Simulation summary

| Crystal | Space group | Case | Theory | Remark | Result | experiment |
|---|---|---|---|---|---|---|
| Sr2ZnO3 | Pnma, #62 | - | mTASK | - | computed lowest direct bandgap 4.722 eV | - |
| AuSnBi | F-43m, #216 | - | DFT-PBEsol | - | mean Fermi speed 7.586 10⁵ m/s | - |
| scandium(III) sulfide | Immm, #71 | - | DFT (r2SCAN) | - | density ρ 2.859 g/cm^3; nearest-neighbor distance averaged over all atoms 2.566 Å; lattice constant a 3.678 Å; length of lattice vector b 5.131 Å; c 11.45 Å; mean S-site bond distance (CN = 4) 2.578 Å | Sc2S3 (Fddd): density = 2.89 g/cm³ (pycnometer) |
| LaMg2Cu2 | I4/mmm, #139 | - | MACE-MPA-0 (machine-learned potential) | - | bulk modulus B_0 47 GPa | - |
| SrPbF6 | R-3 | on the lattice of SrSnF6 | optB88-vdW | - | computed E_gap 3.63 eV | - |
| Li2MgZnN2 | R3m, #160 | - | r2SCAN+D4 | without LO-TO splitting | highest phonon wavenumber at q = 0 (without LO–TO splitting) 573 cm⁻¹ | - |
| Zn4S2SeTe | Pm, #6 | - | DFT (r2SCAN) | - | lattice constant a 6.537 Å; length of lattice vector b 3.987 Å; c 6.892 Å; density ρ 4.919 g/cm^3; nearest-neighbor distance averaged over all atoms 2.390 Å; lattice parameter β (conventional cell) 90.06 degrees | - |
| Fe3Ge | Pm-3n, #223 | - | DFT-PBEsol | - | electron spin polarization in an energy window around E_F -8.97 %; max. atomic spin moment m_s 2.289 μB | Fe3Ge (Pm-3m): ordered moment = 2.2 μB (for Fe, by magnetisation measurements) |
| MgCoGe | P4/nmm, #129 | under biaxial strain of -0.75% in the (001) plane | r2SCAN+rVV10 | - | density of states within about 0.2 eV of the Fermi energy 0.440 states/eV per atom; strain-induced change in total energy 1.011 meV per atom; direction-averaged in-plane stress σ_ip (positive for tension) -1.674 GPa | - |
| La2Ir | P-3m1, #164 | - | DFT (r2SCAN) | without LO-TO splitting | highest phonon wavenumber at q = 0 (without LO–TO splitting) 138 cm⁻¹ | - |
| In2AlGaSe4 | C2, #5 | - | MACE-MPA-0 (machine-learned potential) | doubtful: the cell and its end members may not have kept one structure | mixing enthalpy with respect to C2/c InGaSe2 and C2/c InAlSe2 3.554 meV per atom | - |
| LaZrZn2Sb2 | P-3m1, #164 | - | hybrid DFT (HSE06) | - | minimum optical phonon frequency ω_min at the Γ point (imaginary modes negative) 75.37 cm⁻¹ | - |
| zinc sulfide | I4/m, #87 | - | DFT (r2SCAN) | without LO-TO splitting | highest phonon wavenumber at q = 0 (without LO–TO splitting) 387 cm⁻¹ | ZnS (F-43m): highest zone-centre phonon = 276.9 cm⁻¹ (inelastic neutron scattering at room temperature) |
| NiPtAl2 | Fm-3m, #225 | - | HSE12s | - | density of states within about 0.2 eV of the Fermi energy 0.281 states/eV per atom; mean Fermi speed 10.88 10⁵ m/s; G_Hill 52.24 GPa; VRH Young's modulus 143.4 GPa; C11 214.1 GPa; C12 175.4 GPa | - |
| Sn3CuO4 | Amm2, #38 | - | DFT (LDA) | - | minimum optical phonon frequency ω_min at the Γ point (imaginary modes negative) 69.62 cm⁻¹ | - |
| Ti3S2Te4 | P3m1 | - | rVV10 | - | mean atomic volume 25.4 Å3/atom | - |